DFT (PBE) predicts that CdZnSSe (Pmm2) (-1.6% biaxial strain in the (001) plane) has a volume of 24.4 Å³/atom.
DFT (PBE) gives GeHf$_{5}$N$_{8}$ (I$\bar{4}$) a hole mass (harmonic mean over directions) of 1.631 m_e.
DFT (PBEsol) predicts that Mg$_{2}$ScAsO$_{2}$ (I4/mmm) (under an applied pressure of 4 GPa) has a volume of 13.4 Å³/atom.
PET-MAD-S 1.6 (machine-learned potential) predicts that bixbyite Al$_{2}$O$_{3}$ has a volume of 8.8 Å³/atom. Experiment gives Al2O3 (R-3c) a volume of 8.47 Å³/atom (300 K, diffraction).
DFT (PBEsol) predicts that SnPb$_{2}$S$_{3}$ (Immm) (remark: without LO-TO splitting) has a highest zone-center phonon frequency of 209 cm-1.
PET-OMat-S (machine-learned potential) gives Pb2SSe (R-3m) (at 3 GPa) (remark: without LO-TO splitting) a highest zone-center phonon frequency of 196 cm-1.
PET-MAD-S 1.6 (machine-learned potential) gives InGa2AsSb2 (I-4m2) a lowest optical phonon at the zone centre (negative if imaginary) of 46.73 cm⁻¹.
DFT (LDA) gives B1 TaC (+1.5% strain applied along the [111] axis) a density of states at the Fermi level of 0.326 states/eV per atom and a mean Fermi velocity of 9.373 10⁵ m/s.
rev-vdW-DF2 predicts that MnBi$_{2}$P$_{2}$I$_{2}$ (R$\bar{3}$m) (-0.5% (0001) biaxial strain) has a net magnetic moment of 0.70 μB/atom.
DFT (PBEsol) predicts that CuPt-ordered In$_{0.5}$Al$_{0.5}$P has an energy relative to the P3m1 order with 17% unlike pairs of -3.772 meV/atom.
DFT (PBE) gives δ′-NbN a formation energy of -1.02 eV/atom. Experiment gives NbN (phase not stated) a formation enthalpy of -56.2 kcal/mol (298 K).
revTPSS predicts that HfWO$_{5}$ (Pmc2$_{1}$) (cell parameters taken from TiWO$_{5}$) has a mean electron effective mass of 0.97 m_e.
WC predicts that TaNbAsP (Imm2) has a density of states within about 0.2 eV of the Fermi level of 0.171 states/eV per atom.
DFT (PBEsol) gives Pb$_{2}$HfTiS$_{6}$ (Pmm2) (under an applied pressure of 4 GPa) a hole mass (harmonic mean over directions) of 0.614 m_e.
MACE-MPA-0 (machine-learned potential) gives ScBiMn$_{2}$O$_{6}$ (R3) a volume of 12.3 Å³/atom.
rev-vdW-DF2 gives ScGe$_{2}$SbTe$_{5}$ (P3m1) (+0.75% (0001) biaxial strain) a hole mass (harmonic mean over directions) of 0.128 m_e, an energy relative to the unstrained cell of 0.770 meV/atom and a mean in-plane stress, positive in tension of 0.596 GPa.
PBE0 predicts that CdI2-type HfSe$_{2}$ (+1.2% shear deformation between [11$\bar{2}$0] and [0001]) has a calculated band gap of 1.61 eV. In the lab, unstrained HfSe2 (P-3m1) shows a band gap of 1.0 eV (295 K, scanning tunnelling spectroscopy).
HSE06@PBE predicts that KNaGeF$_{6}$ (F$\bar{4}$3m) (-1.5% biaxial (001) strain at constant perpendicular cell length) has a calculated smallest direct gap of 8.147 eV.
PET-OMat-S (machine-learned potential) gives PdIrSi (P$\bar{6}$2m) a lowest optical phonon at the zone centre (negative if imaginary) of 51.06 cm⁻¹.
rev-vdW-DF2 predicts that W$_{3}$ZrSi$_{5}$ (Cm) has a formation energy of -0.21 eV/atom.
DFT (PBEsol) predicts that RuCoAl2 (Fm-3m) has a mean Fermi velocity of 4.700 10⁵ m/s.
DFT (PBEsol) predicts that LaGa$_{6}$ (Pm$\bar{3}$m) (remark: doubtful: the average over energy may be far from the value at the Fermi level itself, and can even change the other way) has a density of states within about 0.2 eV of the Fermi level of 2.108 states/eV per atom.
DFT (LDA) predicts that sinoite (Si$_{2}$N$_{2}$O) (remark: doubtful: it includes the strain energy of another functional's geometry) has a formation energy of -1.91 eV/atom. In the lab, it shows a formation enthalpy of -925 kJ/mol (sinoite, 298.15 K).
PET-OMat-S (machine-learned potential) gives Sc$_{2}$Ni$_{2}$SnTe (R3m) a lowest optical phonon at the zone centre (negative if imaginary) of 104.5 cm⁻¹.
DFT (PBE) gives HgHF (F$\bar{4}$3m) a volume of 13.9 Å³/atom.
vdW-DF predicts that SbBN2 (P3m1) has a density of states within about 0.2 eV of the Fermi level of 0.289 states/eV per atom and a mean Fermi velocity of 3.526 10⁵ m/s.
DFT (LDA) predicts that In$_{2}$Ga$_{2}$N$_{3}$As (P3m1) (under an applied pressure of 1 GPa) (remark: doubtful: the k-mesh, or the interpolation on it, may be too coarse) has a density of states within about 0.2 eV of the Fermi level of 0.198 states/eV per atom.
DFT (PBEsol) predicts that Y2Re4SnGeC2 (Amm2) has a volume of 16.6 Å³/atom.
DFT (PBEsol) gives PbTaGe$_{2}$ (Pmm2) (remark: doubtful) a density of states within about 0.2 eV of the Fermi level of 0.405 states/eV per atom.
PET-OMat-S (machine-learned potential) gives Sn$_{2}$Pb$_{5}$Si (P3m1) (remark: without LO-TO splitting) a highest zone-center phonon frequency of 252 cm-1.
B3PW91 gives Nowotny–Juza LiZnN a calculated band gap of 1.84 eV. In the lab, it shows a band gap of 1.98 eV (photoacoustic spectroscopy).
DFT (LDA) gives ordered Ge$_{0.25}$Si$_{0.75}$ (R3m) (+2% biaxial (0001) strain at constant perpendicular cell length) (remark: without LO-TO splitting) a highest zone-center phonon frequency of 479 cm-1. Experiment gives Ge0.25Si0.75 (diamond-type random alloy, Fd-3m) a highest zone-centre phonon of 502 cm⁻¹ (film, 300 K, Raman scattering).